First-principles data

YSc3AlN5 (No. 160); MACE-MPA-0 (machine-learned potential); formation energy: -1.68 eV per atom
zinc blende ZnS (No. 216); PBEsol; calculated band gap: 2.09 eV [observed: band gap 3.84 eV (β, zincblende)]
HfTiNb2N4 (Pmm2); PBEsol; volume: 10.4 Å³ per atom
alpha-Mg3Sb2; PBE; volume: 26.6 Å³ per atom [observed: volume 26.18 Å³/atom (diffraction)]